{"compound": "IrAgCu", "space_group": "P3m1", "system": "on the lattice of CoAgCu", "method": "PBEsol", "average DOS within approximately ±0.2 eV of the Fermi level [states/eV per atom]": 0.675}
{"compound": "V2MoRu", "space_group": "Fm-3m, cubic", "system": "pressurized to 1.5 GPa", "method": "r2SCAN", "average DOS within approximately ±0.2 eV of the Fermi level [states/eV per atom]": 0.426}
{"compound": "S-phase MgCuAl2", "system": "under +0.75% shear between [100] and [010]", "method": "PBE", "average DOS within approximately ±0.2 eV of the Fermi level [states/eV per atom]": 0.275, "strain energy Es [meV per atom]": 0.107, "shear stress [GPa]": 0.262}
{"compound": "NdMn2Si2", "space_group": "I4/mmm, tetragonal", "system": "uniaxial [001] strain of +2%, laterally clamped", "method": "PBEsol", "average DOS within approximately ±0.2 eV of the Fermi level [states/eV per atom]": 1.524, "spin polarization near the Fermi level [%]": 53.20, "largest local magnetic moment (spin contribution) [Bohr magnetons]": 2.873, "strain energy Es [meV per atom]": 3.028, "stress along the uniaxial loading direction (positive for tension) [GPa]": 3.341, "measured": "unstrained NdMn2Si2 (I4/mmm): ordered moment 2.83 μB (for Nd, 1.6 K, neutron diffraction)"}